{"formula": "HgNa4P2", "sg": "#166", "case": "+0.75% uniaxial strain along [0001]", "xc": "DFT (PBEsol)", "hole mass (harmonic mean over directions) [m_e]": 0.729, "energy relative to the unstrained cell [meV/atom]": 0.198, "uniaxial stress, positive in tension [GPa]": 0.464}
{"formula": "PtSeO4", "sg": "#63", "case": "at 2.5 GPa", "xc": "DFT (r2SCAN)", "hole mass (harmonic mean over directions) [m_e]": 2.301}
{"formula": "C4H9Cl2F3O3PSeSb", "sg": "#14", "xc": "r2SCAN+D3(BJ)", "remark": "doubtful: two programs disagree under rVV10", "hole mass (harmonic mean over directions) [m_e]": 3.330}
{"formula": "RbAsBr4", "sg": "#5", "xc": "DFT (r2SCAN)", "remark": "doubtful", "hole mass (harmonic mean over directions) [m_e]": 4.059}
{"formula": "ZnBeTe2", "sg": "#122", "xc": "TASK", "hole mass (harmonic mean over directions) [m_e]": 0.289}
{"formula": "rock-salt ZnO", "sg": "Fm-3m", "case": "-0.5% uniaxial strain along [111]", "xc": "hybrid DFT (HSE06)", "remark": "doubtful", "hole mass (harmonic mean over directions) [m_e]": 0.739, "experiment": "unstrained ZnO (wurtzite, P63mc): hole mass = 0.59 m_e"}
{"formula": "Al4ScN5", "sg": "#71", "case": "-3.6% biaxial strain in the (001) plane", "xc": "LAK", "hole mass (harmonic mean over directions) [m_e]": 0.577, "energy relative to the unstrained cell [meV/atom]": 49.62, "mean in-plane stress, positive in tension [GPa]": -26.03}
{"formula": "Cd4GeSiO8", "sg": "#10", "xc": "DFT (PBEsol)", "hole mass (harmonic mean over directions) [m_e]": 2.102}
{"formula": "Co4P4Se3S", "sg": "#146", "xc": "SCAN", "hole mass (harmonic mean over directions) [m_e]": 0.399}
{"formula": "K2Fr4ICl5", "sg": "#164", "case": "at 6 GPa", "xc": "DFT (PBEsol)", "hole mass (harmonic mean over directions) [m_e]": 0.972}
{"formula": "monoclinic Cu2SiS3", "sg": "#9", "xc": "DFT (PBEsol)", "hole mass (harmonic mean over directions) [m_e]": 0.528}
{"formula": "PbNiLuLi", "sg": "#216", "case": "+0.5% biaxial strain in the (001) plane", "xc": "MS-B86bl", "hole mass (harmonic mean over directions) [m_e]": 0.220, "energy relative to the unstrained cell [meV/atom]": 0.208, "mean in-plane stress, positive in tension [GPa]": 0.830}
{"formula": "2H-cuprous aluminate", "case": "+1% biaxial strain in the (10-10) plane", "xc": "DFT (PBEsol)", "remark": "doubtful", "hole mass (harmonic mean over directions) [m_e]": 8.017, "experiment": "unstrained CuAlO2 (delafossite 3R, R-3m): hole mass = 0.9 m_e (single crystal, in the basal plane, 300 K, ARPES)"}
{"formula": "Nb3TeI7", "sg": "#156", "xc": "rev-vdW-DF2", "remark": "doubtful", "hole mass (harmonic mean over directions) [m_e]": 2.455}
{"formula": "C4H12Cl2PtS2", "sg": "#14", "case": "at 1 GPa", "xc": "rVV10", "remark": "doubtful", "hole mass (harmonic mean over directions) [m_e]": 9.082}
{"formula": "C20H14N4", "sg": "#2", "case": "at 3 GPa", "xc": "r2SCAN+D3(BJ)", "hole mass (harmonic mean over directions) [m_e]": 1.549}
{"formula": "Pb2ScNbO6 (lead scandium niobate)", "sg": "#12", "xc": "mBJ", "hole mass (harmonic mean over directions) [m_e]": 0.790}
{"formula": "Ga5Al3Se5S3", "sg": "P3m1", "case": "at 3 GPa", "xc": "TASK", "hole mass (harmonic mean over directions) [m_e]": 0.608}
{"formula": "BaSrNb4O12 (SBN50)", "sg": "#10", "case": "-2.4% biaxial strain in the (100) plane", "xc": "BEEF-vdW", "hole mass (harmonic mean over directions) [m_e]": 1.914}
{"formula": "Cs3Au2Cl3IBr", "sg": "I-4m2", "xc": "DFT (PBEsol)", "hole mass (harmonic mean over directions) [m_e]": 0.724}
{"formula": "NaCl-type strontium oxide", "case": "+3% biaxial strain in the (110) plane, other dimensions held", "xc": "DFT (r2SCAN)", "hole mass (harmonic mean over directions) [m_e]": 0.977, "energy relative to the unstrained cell [meV/atom]": 19.57, "mean in-plane stress, positive in tension [GPa]": 5.898}
{"formula": "Rb3SbF6", "sg": "#146", "case": "+2% biaxial strain in the (0001) plane", "xc": "DFT (r2SCAN)", "remark": "doubtful", "hole mass (harmonic mean over directions) [m_e]": 6.315}
{"formula": "Al3In2P5", "sg": "#160", "case": "-1.5% biaxial strain in the (10-10) plane", "xc": "DFT (PBEsol)", "hole mass (harmonic mean over directions) [m_e]": 0.307, "energy relative to the unstrained cell [meV/atom]": 4.776, "mean in-plane stress, positive in tension [GPa]": -2.282}
{"formula": "CsLi3S2", "sg": "P-4m2", "xc": "optB88-vdW", "hole mass (harmonic mean over directions) [m_e]": 1.258}